Computed values

ScHfNO2 [Imma], pressure: 2.5 GPa | r2SCAN | volume: 12.0 Å3/atom
AtIBr2 [Cmc21], at 4 GPa | HSE06+D3(BJ) | volume: 30.4 Å3/atom
V3Pd [Pm-3m] | PBEsol | volume: 13.5 Å3/atom [measured: V3Pd (Pm-3n): volume 13.96 Å³/atom (diffraction)]
SrMgPd2Cd [I-4m2] | TM | volume: 22.0 Å3/atom
Sn2HgS3 [I4/mmm] | LDA | volume: 21.7 Å3/atom
SrCaSe4 [C2/m] | PBEsol | volume: 27.5 Å3/atom
PtNi4 [Immm] | r2SCAN | volume: 11.7 Å3/atom
MgLa2ZrO6 [R-3] | HSE06 | volume: 13.1 Å3/atom
A15 trichromium silicide, (001) biaxial strain, ε = +1% | r2SCAN | volume: 11.3 Å3/atom [measured: unstrained Cr3Si (Pm-3n): volume 11.81 Å³/atom (diffraction)]
CaMgSb [I4/mmm], -3% uniaxial strain along [001] | PET-OMat-S (machine-learned potential) | volume: 26.4 Å3/atom
Ir7Al [I4/mmm] | SevenNet-l3i5 (machine-learned potential) | volume: 14.4 Å3/atom
MgNi5 [Cmmm] | PBEsol | volume: 11.2 Å3/atom
GaAl2As3 [P3m1] | HSE06 | volume: 22.9 Å3/atom
Mg2TaN3 [C2/m] | r2SCAN | volume: 10.4 Å3/atom
B2 cadmium oxide, pressure: 6 GPa | PET-OMAD-S (machine-learned potential) | volume: 11.6 Å3/atom [measured: CdO (Fm-3m) at ambient pressure: volume 12.95 Å³/atom (diffraction)]
Cs2Rb2Ag2PAs [Pm] | PBEsol | volume: 32.7 Å3/atom
Pb4SnS3Se2 [I4/mmm], uniaxial strain ∥ [110]: -2% | HSE06 | volume: 26.9 Å3/atom
TaCo2Al [Fm-3m] | PBEsol | volume: 12.7 Å3/atom
C6H11NSe5 [P1], pressure: 4 GPa | r²SCAN+D3(BJ) | volume: 10.7 Å3/atom
Na2HgF6 [Fm-3m] | PET-MAD-S 1.6 (machine-learned potential) | volume: 14.2 Å3/atom
In2Cu3SnSb3 [Cm] | PET-MAD-S 1.6 (machine-learned potential) | volume: 22.3 Å3/atom
Sc3Ga3WO12 [R3] | r2SCAN | volume: 10.9 Å3/atom
Mn2Co3Al [Cmmm], uniaxial strain ∥ [001]: -1% | PBEsol | volume: 11.1 Å3/atom
Fe2TeS6 [P42/mnm], pressure: 10 GPa | PBEsol | volume: 16.3 Å3/atom
Cu4Ag2Al9 [C2/m] | EAM (force field) | volume: 15.6 Å3/atom
YCoZn4 [F-43m], pressure: 5 GPa | rSCAN | volume: 14.6 Å3/atom
CsNiRhCl6 [P-31m] | PBEsol | volume: 28.1 Å3/atom
TaN [P-62m], +3% uniaxial strain along [1-100] | PBEsol | volume: 11.4 Å3/atom [measured: unstrained TaN (P-62m): volume 11.34 Å³/atom (diffraction)]
FeCo2Si [P4/mmm] | PBEsol | volume: 10.7 Å3/atom
Sr4Cu6AlGa [Fmm2] | PBEsol | volume: 22.4 Å3/atom
ZrAg3S4 [P-43m] | OFR2 | volume: 27.4 Å3/atom
γ-manganese dioxide [C2/m] | PBEsol (remark: not the ground state) | volume: 9.6 Å3/atom [measured: volume 9.73 Å³/atom (diffraction)]